{"compound": "Fe4MnPSe4", "space_group": "P2/c", "method": "DFT-r2SCAN", "magnetization M [μB per atom]": 0.00}
{"compound": "AlLiO4Si", "space_group": "Pc", "method": "DFT-r2SCAN", "magnetization M [μB per atom]": 0.00}
{"compound": "Lu2ZnSe4", "space_group": "P63mc", "method": "an optimally tuned hybrid (PBE-based)", "tuned fraction of short-range exact exchange [%]": 38.9, "second central moment of the Wannier function used in the tuning procedure [Å²]": 2.48}
{"compound": "(0 0 1)-oriented BaFe8O24Sr11 surface", "space_group": "C2/m", "method": "DFT-r2SCAN", "VBM depth below vacuum [eV]": 3.71}
{"compound": "LaWSbO6", "space_group": "P21/c", "method": "DFT-PBEsol", "magnetization M [μB per atom]": 0.00}
{"compound": "ReOsPt2Ag2", "space_group": "P2/m", "method": "DFT-r2SCAN", "bulk elastic modulus [GPa]": 219}
{"compound": "(30-32)-oriented Ru2Si surface", "space_group": "P-62m", "method": "DFT-r2SCAN", "electron work function [eV]": 4.45}
{"compound": "Bi2SiO5", "space_group": "Cmc21", "method": "DD-r2SCANH with spin-orbit coupling", "lowest direct band-to-band transition energy minus band gap in DD-r2SCANH [eV]": 0.07}
{"compound": "(0 0 1)-oriented In2N4SnZn surface", "space_group": "I-4", "method": "r2SCAN+rVV10", "γ_surf [J m⁻²]": 2.30}
{"compound": "Cu2PbS4Si", "space_group": "P3121", "method": "DFT-HSE06", "magnetization M [μB per atom]": 0.00}
{"compound": "AgMgAlS3", "space_group": "C2221", "method": "DFT-HSE06", "calculated smallest valence-to-conduction band separation at the same k-point [eV]": 2.83}
{"compound": "As6Sn5Sr4", "space_group": "P3m1", "method": "r2SCAN+rVV10", "shear modulus μ [GPa]": 21, "E-modulus [GPa]": 55}
{"compound": "Be15Sn2Ge15N32", "space_group": "P1", "method": "r2SCANh", "magnetization M [μB per atom]": 0.00}
{"compound": "Mo2O36Sc17TaTc", "space_group": "P1", "method": "DFT-r2SCAN", "V/N [Å^3/atom]": 11.2}
{"compound": "Mg4S5Zn", "space_group": "I4/m", "method": "a hybrid's calculation of manganese's light (HSE06 ΔSCF on r2SCAN+U's structure, scaled to measurement)", "photon energy of Mn(II) emission [eV]": 1.76}
{"compound": "O13Si3SrY4", "space_group": "P21/m", "method": "DFT-HSE06", "calculated band gap Eg [eV]": 5.97}
{"compound": "KRh4Ga2Bi2", "space_group": "P4/mmm", "method": "DFT-r2SCAN", "magnetization M [μB per atom]": 0.00}
{"compound": "Ba2IrNb2O9Tl", "space_group": "R-3m", "method": "the study of doping limits (r2SCAN, against HSE06's band edges)", "p-type dopability limit above the valence band edge [eV]": 0.96, "n-type pinning energy below the CBM [eV]": 1.83}
{"compound": "GaLiMgN4Sr2Zn", "space_group": "P21", "method": "HSEsol", "magnetization M [μB per atom]": 0.00}
{"compound": "NaCuIn2S4", "space_group": "I-42m", "system": "face: (0 0 1)", "method": "a learned potential, on slabs that it relaxed and DFT didn't", "area-weighted surface energy of the Wulff shape (MLIP-relaxed slabs, no DFT relaxation) [J m⁻²]": 0.53, "area fraction of the dominant facet family in the Wulff shape (MLIP-relaxed slabs, no DFT relaxation) [%]": 39, "Wulff shape flatness (MLIP-relaxed slabs, no DFT relaxation)": 1.42, "elongation of the equilibrium crystal shape from slabs relaxed with a machine-learned potential rather than DFT": 1, "sphericity Ψ of the Wulff construction from slabs optimized with a machine-learned interatomic potential and not with DFT": 0.89, "relative area of the {001} form in the equilibrium morphology (slabs optimised with a machine-learning force field, not by DFT) [%]": 27}
{"compound": "CN4Ta5", "space_group": "P-6m2", "method": "DFT-r2SCAN", "ΔHf [eV atom⁻¹]": -1.14}
{"compound": "(10-11)-oriented OsRe3YZr surface", "space_group": "P63mc", "method": "DFT-r2SCAN", "γ_surf [J m⁻²]": 2.71}
{"compound": "Co3Ni5O16", "space_group": "R-3m", "method": "DFT-r2SCAN", "calculated density [g/cm³]": 4.99, "formation energy ΔEcp relative to the most competing phases [meV/atom]": 72, "cohesion energy [eV atom⁻¹]": 4.36, "density of states at the Fermi energy [per eV per atom]": 0.23}
{"compound": "GaIn3N4", "space_group": "I-42m", "method": "HSE06+D3", "calculated smallest valence-to-conduction band separation at the same k-point [eV]": 1.07, "calculated band gap in the presence of spin-orbit coupling [eV]": 1.06, "calculated density [g/cm³]": 6.98, "formation energy ΔEcp relative to the most competing phases [meV/atom]": 41}